Simulation summary

crystal & space group & case & functional & remark & result & measured \\
\hline
rhombohedral Hf3NbAl8 & R3m & neutral hafnium-site vacancy (V_Hf) (next to 12 Al and 4 Hf), 48-atom host supercell, chemical potentials taken from the elemental phases & r2SCAN & - & E_form 3.07 eV & - \\
orthorhombic Y2Au (010) surface & Pnma & 14.7-Å-thick slab & HISS & - & workfunction 3.27 eV & - \\
rhombohedral TiVWFe9 & R3m & - & PBEsol & - & DOS within ~0.4 eV of E_F 1.399 states/eV per atom; spin polarization near E_F -18.08 %; maximum local spin moment 0.971 μB & - \\
tetragonal CeFe2P2 & I4/mmm & substitutional yttrium on the cerium site (Y_Ce), 1 out of 5 & r2SCAN & - & ΔE_sub -0.04 eV & - \\
cubic CmO2 & Fm-3m & substitutional chlorine on the oxygen site (Cl_O), 1 out of 16 & PBEsol & doubtful & DOS within ~0.4 eV of E_F 0.635 states/eV per atom; spin polarization near E_F 100 % & - \\
Ta5Ni8 & R-3m & (10-11) surface, 8.1 Å film & r2SCAN & - & mean NN distance 2.434 Å; z_max − z_min of the slab's atomic positions 7.468 Å; minimum interatomic distance 2.264 Å & - \\
Sc4Ga3Ge & Pmm2 & neutral Sc-on-Ga antisite (site 1 of 3), 32-atom cell, from the pure elements & SOGGA11 & doubtful: it includes the strain energy of another functional's geometry & E_form 2.88 eV & - \\
D022 TiAl3 & I4/mmm & substitutional scandium on the aluminum site (Sc_Al) (site 1 of 2), 1 out of 27 & PBEsol & - & ΔE_sub 0.50 eV & - \\
Ti6Pb2O & P-3m1 & - & TM & - & DOS within ~0.4 eV of E_F 1.009 states/eV per atom & - \\
Tl2Hg3Se4 & C2/c & S substituting for Se (site 1 of 2), 1 in 16 & HSE06 & - & ΔE_sub 0.14 eV & - \\
trigonal CdAl2SnO6 & P-3m1 & substitutional silver on the cadmium site (Ag_Cd), 1 out of 4 & PBEsol & doubtful: it relaxed to a cell whose proportions differ from the given one's by over 8% & ΔE_sub 2.43 eV & - \\
monoclinic Sr2O5I (100) surface & C2 & 4.5-Å-thick slab & SevenNet-0 (machine-learned potential) & - & surface energy per unit area 0.94 J/m^2 & - \\
hexagonal Sc10Ge3Te3 & P-62m & substitutional zirconium on the scandium site (Zr_Sc) (next to 3 Ge, 10 Sc and 2 Te), 1 out of 20 & r2SCAN & - & DOS within ~0.4 eV of E_F 0.727 states/eV per atom & - \\
hexagonal Fe3Al2Si (10-10) surface & P6_3/mmc & 12.4-Å-thick slab & r2SCAN+rVV10 & - & workfunction 4.64 eV & - \\
triclinic Au3Ge2 (010) surface & P-1 & 5.3-Å-thick slab & LDA & doubtful: it includes the strain energy of another functional's geometry & surface energy per unit area 0.98 J/m^2 & - \\
monoclinic CuIrS2 (100) surface & C2/m & 17.5-Å-thick slab & HSE06 & - & mean NN distance 2.293 Å; z_max − z_min of the slab's atomic positions 16.76 Å; minimum interatomic distance 2.198 Å & - \\
tetradymite-type Sb2SeTe2 & - & substitutional germanium on the selenium site (Ge_Se), 1 out of 7 & r2SCAN+rVV10 & - & ΔE_sub 1.87 eV & - \\
cubic ScCu4In & F-43m & substitutional zinc on the copper site (Zn_Cu), 1 out of 16 & r2SCAN+rVV10 & - & DOS within ~0.4 eV of E_F 0.295 states/eV per atom & - \\
triclinic Ta7VC8 & P-1 & neutral tantalum-site vacancy (v_Ta) (site 4 of 4), 32-atom host supercell, chemical potentials taken from the elemental phases & r2SCAN & - & E_form 4.40 eV & - \\
L12 Ni3Ge & - & - & LDA & - & DOS within ~0.4 eV of E_F 0.702 states/eV per atom & - \\
orthorhombic MoIr2Rh & Cmcm & substitutional nickel on the rhodium site (Ni_Rh), 1 out of 8 & r2SCAN & - & DOS within ~0.4 eV of E_F 0.705 states/eV per atom & - \\
triclinic In2AlGaSe6 & P1 & - & SCAN & doubtful: it includes the strain energy of another functional's geometry & mixing energy relative to InGaSe3 and InAlSe3 in the Cc structure 0.484 meV per atom & - \\
trigonal CsCaSbBr6 & P312 & substitutional arsenic on the antimony site (As_Sb), doped with 25% arsenic & HSEsol & - & calculated largest energy gap near the Fermi level 3.876 eV; calculated energy gap between occupied and unoccupied states 3.876 eV & - \\
RuIr4 & R-3m & (10-11) surface, 7.0 Å film & HSE06 & - & DOS within ~0.2 eV of E_F 0.755 states/eV per atom & - \\
orthorhombic Pb3O4 & Pbam & substitutional selenium on the lead site (Se_Pb) (site 1 of 2), 1 out of 12 & PBEsol & - & calculated largest energy gap near the Fermi level 0.966 eV; calculated energy gap between occupied and unoccupied states 0.966 eV & undoped Pb3O4 (P42/mbc): band gap 2.1 eV (powder, optical) \\
trigonal LaH2I & P-3m1 & atomically thin sheet, 1L & MS-PBEl & - & average electron effective mass 1.35 m0 & - \\
Cu3Au-type NbIr3 & - & substitutional zinc on the iridium site (Zn_Ir), 1 out of 24 & r2SCAN & - & length of lattice vector a 3.900 Å; avg. dopant–NN distance (12 neighbors) 2.772 Å; volume change per atom 0.010 % & - \\
Pd2NiAu & P4/mmm & - & PBEsol & - & elastic stiffness constant C12 140.4 GPa; elastic stiffness constant C13 180.1 GPa; elastic stiffness constant C33 225.4 GPa; elastic stiffness constant C44 91.56 GPa; maximum local spin moment 0.860 μB; Poisson's ratio from the Hill-averaged bulk and shear moduli 0.365 & - \\
tetragonal Ni3Si (100) surface & I4/mmm & 5.2-Å-thick slab & r2SCAN & - & mean NN distance 2.360 Å; z_max − z_min of the slab's atomic positions 3.661 Å; minimum interatomic distance 2.329 Å & - \\
tetragonal Sr2AuGa4Ge3 & P-4m2 & - & r2SCAN & - & DOS within ~0.4 eV of E_F 0.287 states/eV per atom & - \\
BiGa2AlN4 & Ama2 & - & BEEF-vdW & - & median optical transition energy E_med 5.218 eV & - \\
RuRh4 & C2/m & neutral Rh vacancy, 30-atom cell, Rh-rich & N12 & doubtful: it includes the strain energy of another functional's geometry & E_form 2.38 eV & - \\